Compound, Symmetry, Case, Method, Remark, Result, experiment
MgYZn2Ga, "I-4m2, No. 119", -, MACE-MPA-0 (machine-learned potential), -, atomic volume 19.7 A^3/atom, -
Ca3SeC3, Cmmm, +0.5% uniaxial strain along [010], r2SCAN meta-GGA, -, energy difference ΔE with respect to the unstrained lattice 0.266 meV atom⁻¹; uniaxial stress (tension positive) 0.807 GPa, -
BaSb2O6, P4/mmm, +1% biaxial strain in the (001) plane, vdW-DF-C09, -, atomic volume 15.2 A^3/atom, "unstrained BaSb2O6 (P-31m): volume = 15.59 Å³/atom (294 K, diffraction)"
Cs3WO3F3, "R3, No. 146", -, r2SCAN meta-GGA, doubtful, conduction-band effective mass 3.32 m_0, -
PdPtS2, I4122, -, DFT-LDA, -, atomic volume 17.9 A^3/atom, -
SrHgF4, "P4/mmm, No. 123", -, HSE12s, -, calculated energy gap 4.72 eV, -
Ta2W4Mo, R-3m, -, DFT-LDA, doubtful: it includes the strain energy of another functional's geometry, E_form -0.12 eV per atom, -
AlGeP, "P3m1, No. 156", -, r2SCAN meta-GGA, without LO-TO splitting, highest phonon wavenumber at q = 0 (without LO–TO splitting) 440 cm^-1, -
InAl4N3As2, "R3m, No. 160", -, r2SCAN meta-GGA, without LO-TO splitting, highest phonon wavenumber at q = 0 (without LO–TO splitting) 718 cm^-1, -
In5Ga2P5As2, "R3m, No. 160", (0001) plane strained biaxially by -0.75%, DFT (PBEsol), -, atomic volume 24.4 A^3/atom, -
cubic KTaO3, -, input structure in space group P4mm, DFT-LDA, doubtful, minimum optical phonon frequency ω_min at the Γ point (imaginary modes negative) 114.2 cm^-1, -
InAlAsSb, "Pmm2, No. 25", (100) plane strained biaxially by -1.2%, r2SCAN meta-GGA, -, lattice constant a 4.339 Å; unit-cell edge length b 4.300 Å; cell length c 6.062 Å; ρ 4.970 g/cm3; nearest-neighbor distance averaged over all atoms 2.577 Å; shortest bond length from As to its first coordination sphere 2.515 Å, -